Calculated properties

Task: estimate the r²SCAN result for Ni2AlSi (Fm-3m).
Answer: mass density 6.42 g/cc, energy above the lowest-energy combination of other phases 46 meV/atom, cohesive energy of the solid 4.93 eV per atom and D(E_F) 0.28 per eV per atom

Task: estimate the r²SCAN+U result for γ′-V2O5 (Pnma).
Answer: cell volume per atom 13.8 Å^3/atom
As measured, V2O5 (Pmmn) has a volume of 12.65 Å³/atom (diffraction).

Q: What does r²SCAN+rVV10 give for Sb2PTe3I3(10-11) (P31m)?
A: The surface formation energy is 0.34 J/m2.

Task: estimate the r²SCAN result for Ga3Ir2 (P-4c2).
Answer: cell volume per atom 15.5 Å^3/atom

Task: estimate the GGA-PBEsol result for Hf3TlC2 (P63/mmc).
Answer: magnetization M 0.00 μB per atom

Q: What does r²SCAN give for CoFe2(101) (I4/mmm)?
A: The surface formation energy is 2.87 J/m2.

Q: What does r²SCAN give for Cr2LiTe4 (Fd-3m)?
A: The cell volume per atom is 26.6 Å^3/atom.

Q: What does Eliashberg theory (on r²SCAN's linear response, with PBEsol's spin-orbit correction) give for TiHfN2 (I41/amd) (spin-orbit: if heavy)?
A: The coherence length ξ of the defect-free superconductor from r2SCAN, with any correction for spin-orbit interaction is 32 nm, the r2SCAN Fermi-surface spread of the superconducting gap Δ_k, including any spin-orbit correction is 37 % and the λ × mean-squared phonon energy from r2SCAN (SOC correction included, if any) is 1082 meV².